Computed values

1. ZrSn3S8, sheet: GGA-PBEsol hole mass (harmonic mean over directions) 0.351 m_e
2. Cu$_2$InAlTe$_4$ (space group I$\bar{4}$): GGA-PBEsol formation energy -0.24 eV per atom
3. ScInAl$_2$N$_4$ (space group I$\bar{4}$), (001) plane strained biaxially by -2%: GGA-PBEsol volume 12.3 Å³ per atom
4. B2 NiGa: PET-MAD-S 1.6 (machine-learned potential) bulk modulus 145 GPa
5. Zr$_2$P$_3$I$_3$ (space group Pm): DFT-LDA density of states within about 0.2 eV of the Fermi level 0.210 states/eV per atom
6. ordered Sn$_{0.75}$Ge$_{0.25}$O$_2$ (space group C2/m), (001) plane strained biaxially by +2%: CHGNet 0.3.0+D3(BJ) (machine-learned potential) volume 11.8 Å³ per atom
7. MgCdSSe (space group P3m1): GW (G0W0@PBEsol) theoretical smallest direct gap 2.823 eV
8. Mn$_3$RhN (space group Pm$\bar{3}$m), (001) plane strained biaxially by +3.6%: GGA-PBEsol (remark: doubtful) density of states within about 0.2 eV of the Fermi level 1.428 states/eV per atom, energy relative to the unstrained cell 51.20 meV/atom, mean in-plane stress, positive in tension 20.98 GPa
9. AuIn (space group P4/mmm), +3% uniaxial strain along [001]: MACE-MPA-0 (machine-learned potential) (remark: without LO-TO splitting) highest zone-center phonon 82 cm⁻¹
10. SnSi$_5$Ge$_6$ (space group P3m1), (0001)-plane biaxial strain: +3%, cell clamped out of plane: PBE0 (remark: doubtful: the step to a band edge, which was taken from another method's bands, may not hold here) theoretical band gap 0.00 eV
11. cubic SrTiO$_3$, (001) plane strained biaxially by +3%: GGA-PBEsol (remark: doubtful) energy relative to the unstrained cell 22.88 meV/atom
12. thortveitite-type Mn2P2O7 (space group C2/m), +0.5% biaxial strain in the (100) plane: DFT-LDA volume 11.1 Å³ per atom; vs measured: unstrained Mn2P2O7 (C2/m): volume 11.45 Å³/atom (diffraction)